DFT results

crystal  symmetry  case  experiment  method  remark  result
Fe3Ge2  C2/m  Co at the Fe position (Co_Fe), 1 of 18 replaced  -  DFT (r2SCAN)  -  density of states within about 0.4 eV of the Fermi level 0.486 states/eV per atom; spin polarisation near the Fermi level -12.65 %; net spin moment of the cell 39.88 μB; largest spin moment on one atom 2.537 μB
SrH4N2(001) slab  I4_1/amd  slab thickness = 8.2 Å  -  PET-MAD-S 1.6 (machine-learned potential)  -  surface energy 0.41 J/m2
LuScTa2O8  P2  Mo at the Ta position (Mo_Ta) (site 2 of 2), 1 of 4 replaced  -  DFT (r2SCAN)  -  calculated widest gap near the Fermi level 2.239 eV; calculated gap between filled and empty levels 0.803 eV
NaLiReI6  P312  -  -  DFT (LDA)  not the ground state; doubtful: the gap is so narrow that the bands may be inverted  mean electron effective mass 0.79 m_e
WC-type NbN  P-6m2  -  volume 10.44 Å³/atom (diffraction)  DFT (PBEsol)  doubtful: it relaxed to a cell whose proportions differ from the given one's by over 8%  volume 10.6 Å³/atom
Rb2OsO2F4  C2/m  -  -  DFT (LDA)  doubtful  hole mass (harmonic mean over directions) 7.944 m_e
MgAl2B6(10-10) slab  P6/mmm  slab thickness = 13.6 Å  -  DFT (r2SCAN)  -  density of states within about 0.2 eV of the Fermi level 0.147 states/eV per atom
YCoSn  Pnma  Pt at the Co position (Pt_Co), 1 of 8 replaced  -  DFT (r2SCAN)  -  substitution energy -3.38 eV
WO2F2  -  sheet  -  DFT (r2SCAN)  doubtful  electron affinity 9.36 eV
HgZn2S3(010) slab  Fdd2  slab thickness = 17.6 Å  -  hybrid DFT (HSE06)  -  ionization energy 6.54 eV
SrPtAgGa2  P4/nmm  (100) surface, 6.6 Å film  -  r²SCAN+SOC  doubtful: it includes the strain energy of another functional's geometry  surface energy 0.95 J/m2
ScSbSeTe2  C2/m  sheet, number of layers: 1  -  r²SCAN+D3(BJ)  -  mean electron effective mass 0.43 m_e
CaAu2AgAl2  P-3m1  -  -  DFT (r2SCAN)  -  density of states within about 0.2 eV of the Fermi level 0.345 states/eV per atom
Ba2FeBiO6  I4/mmm  neutral vacancy on the O sublattice (V_O), 30-atom simulation cell  -  DFT (r2SCAN)  not the ground state; doubtful: the result may have an error that comes from the set-up or the analysis  mean outward shift of the defect site's first shell of neighbours 0.142 Å
SrCu2SiS4  I-42m  (100) surface, 9.2 Å film  -  PET-OMat-S (machine-learned potential)  -  surface energy 0.32 J/m2
Cd5HgS3Se3  Cm  -  -  DD-r²SCANH  -  calculated widest gap near the Fermi level 1.837 eV; calculated gap between filled and empty levels 1.837 eV
HfTiMoNi  F-43m  -  -  hybrid DFT (HSE06)  -  calculated band gap 0.00 eV
TiAl2  Pmmn  (010) surface, 3.7 Å film  -  DFT (LDA)  -  work function 3.86 eV
Hf2Zr2N3  P-1  neutral vacancy on the Zr sublattice (V_Zr), 28-atom simulation cell  -  DFT (r2SCAN)  -  density of states within about 0.4 eV of the Fermi level 0.332 states/eV per atom
NbMoSe4  Pmma  -  -  r²SCAN+D3(BJ)  -  volume 21.2 Å³/atom
Cd2MgZnO4  P1  -  -  DFT (r2SCAN)  -  mean electron effective mass 0.19 m_e
InGaBSb3(100) slab  Imm2  slab thickness = 4.1 Å  -  hybrid DFT (HSE06)  doubtful: it includes the strain energy of another functional's geometry  surface energy 0.40 J/m2
TaFe  Pm-3m  neutral vacancy on the Ta sublattice (V_Ta), 32-atom simulation cell  -  SOGGA  -  density of states within about 0.4 eV of the Fermi level 0.826 states/eV per atom; spin polarisation near the Fermi level 48.61 %; net spin moment of the cell 10.78 μB; largest spin moment on one atom 1.073 μB
Pb2Sn2SeTe3  Cmmm  -  -  CAM-B3LYP  -  volume 33.4 Å³/atom
cubic CsK2Sb  -  Ra at the Cs position (Ra_Cs), 1 of 8 replaced  -  DFT (r2SCAN)  -  lattice constant a 8.643 Å; mean distance from the doped site to its 8 nearest neighbours 3.845 Å; change in volume per atom -0.096 %
In4SSeTe4  Cm  -  -  PET-MAD-S 1.6 (machine-learned potential)  doubtful: it includes the strain energy of another functional's geometry  formation energy -0.47 eV/atom
BaSnF6  Fm-3m  neutral F vacancy, 32-atom cell  -  hybrid DFT (HSE06)  -  calculated widest gap near the Fermi level 3.841 eV; calculated gap between filled and empty levels 1.945 eV; net spin moment of the cell 1 μB; largest spin moment on one atom 0.409 μB
Ga5AlAs3Sb3  Cm  Te substituting for As (site 3 of 3), 1 in 9  -  SevenNet-0 (machine-learned potential)  -  substitution energy 0.13 eV
MgGa2SnO6  P-3m1  neutral Ga-on-Mg antisite, 40-atom cell, from the pure elements  -  PET-OMat-S (machine-learned potential)  doubtful: it relaxed to a cell whose proportions differ from the given one's by over 8%  formation energy 1.34 eV
KAlS2(001) slab  C2/c  slab thickness = 10.1 Å  -  DFT (LDA)  -  ionization energy 5.64 eV
Fe3GaSi2  P6/mmm  -  -  HISS  -  calculated band gap 0.00 eV
Ti10Si7  P-31m  As at the Si position (As_Si) (12-fold site), 1 of 14 replaced  -  DFT (PBEsol)  -  density of states within about 0.4 eV of the Fermi level 0.692 states/eV per atom